DFT results

[HSE06] rhombohedral C2LiO6V in R-3: largest on-site spin moment = 1.696 μB
[LDA] tetragonal Co3NbSi2 in P4/mmm (remark: doubtful: the smearing may have much effect on the result): largest on-site spin moment = 0.000 μB
[PBEsol] Na2MnSnSe4 in I-4, +2.4% uniaxial strain along [001], other dimensions held: largest on-site spin moment = 4.115 μB, energy relative to the unstrained structure = 0.753 meV/atom, uniaxial stress (+ tensile, − compressive) = 0.420 GPa
[LDA] rhombohedral CdF6Mo in R-3: largest on-site spin moment = 1.584 μB
[DD-r2SCANH] trigonal CsI6MnSc in P312: largest on-site spin moment = 4.597 μB
[r²SCAN] monoclinic Co3F6NaO2 in P2_1/c: largest on-site spin moment = 3.080 μB
[rVV10] monoclinic MnS3Se3Sn2 in Cm, +1.5% biaxial strain in the (001) plane: largest on-site spin moment = 3.013 μB, energy relative to the unstrained structure = 2.479 meV/atom, mean biaxial stress (tension positive) = 1.069 GPa
[PBEsol] monoclinic LiO6OsSc2 in P2_1/c: largest on-site spin moment = 1.957 μB
[optPBE-vdW] tetragonal CoIr9Ru2 in P4/mmm, +0.5% biaxial strain in the (100) plane (remark: doubtful): largest on-site spin moment = 0.572 μB
[r²SCAN] rhombohedral CdO18Pb2V6 in R3m: largest on-site spin moment = 0.000 μB
[DD-r2SCANH] tetragonal Br4CsF2TlV in I-4m2: largest on-site spin moment = 1.010 μB
[PBEsol] tetragonal Cu2InU2 in P4/mbm (remark: not the ground state; doubtful): largest on-site spin moment = 2.130 μB
[HSE06] tetragonal O4Rb3Rh in I4/mmm: largest on-site spin moment = 0.918 μB
[HSE06] cubic BaFeO6ScSr in F-43m: largest on-site spin moment = 2.786 μB
[HSE06] orthorhombic CrFeIr2 in Pmmm, +3% biaxial strain in the (001) plane (remark: doubtful: the run may have ended in a false, metastable or unconverged electronic or spin state): largest on-site spin moment = 3.497 μB
[TPSSh] Fe2P2N3Br3 in P1: largest on-site spin moment = 3.418 μB
[PBEsol0] rhombohedral Al3Cd2CrO8 in R-3m, +3.38% shear strain between [11-20] and [0001]: largest on-site spin moment = 2.900 μB
[r2SCAN+D3(BJ)] VSSe in Cm, on the lattice of MoSSe: largest on-site spin moment = 1.109 μB
[r²SCAN] monoclinic AlNa2NiO4 in P2/m, at 4 GPa (remark: not the ground state): largest on-site spin moment = 0.892 μB
[PBEsol] PbMoF6 in P312: largest on-site spin moment = 1.677 μB, relative energy vs. the R-3m polymorph = -20.75 meV/atom
[HSE06] cubic O7V2Y2 in Fd-3m, +2.25% biaxial strain in the (111) plane: largest on-site spin moment = 1.011 μB
[HSE06] trigonal plutonium(III) oxysulfide in P-3m1: largest on-site spin moment = 4.302 μB
[HSE06] orthorhombic vanadium monotelluride in Cmcm, +2.4% uniaxial strain along [100], other dimensions held: largest on-site spin moment = 2.441 μB
[LDA+U] Fe-langasite Fe3O14SbSi2Sr3, spins 120° order: largest on-site spin moment = 3.678 μB, energy relative to the FM-initialized state = -31.23 meV per Fe atom [experiment: Fe3O14SbSi2Sr3 (P321): ordered moment 4.31 μB (for Fe, 1.8 K, neutron powder diffraction)]
[HISS] triclinic C20H12N4NiS8 in P-1: largest on-site spin moment = 0.221 μB
[DD-RSH-CAM] monoclinic BiBr6Cr in C2: largest on-site spin moment = 3.137 μB
[PBEsol] hexagonal CrO2Sn in P6_3/mmc, spins up-up-down-down: largest on-site spin moment = 2.831 μB, energy relative to the ferromagnetically initialized state = 1.796 meV per Cr atom, electronic density of states near the Fermi level (within about 0.4 eV) = 0.182 states/eV per atom
[r²SCAN] BaCuNiF6 in C2: largest on-site spin moment = 1.761 μB
[PBEsol] NpH3 in P-3m1, +2.4% biaxial strain in the (0001) plane (remark: doubtful: the result may have an error that comes from the set-up or the analysis): largest on-site spin moment = 2.808 μB
[HSE06] KNiGaF6 in P312, spins up-up-down: largest on-site spin moment = 1.788 μB
[vdW-DF2] orthorhombic Ba2MnS3 in Pnma (remark: not the ground state): largest on-site spin moment = 4.093 μB [experiment: ordered moment 3.38 μB (orthorhombic Pnma, single crystal, for Mn, 4 K, single-crystal neutron diffraction)]
[LDA] tetragonal Cs2F4Ni in I4/mmm: largest on-site spin moment = 1.544 μB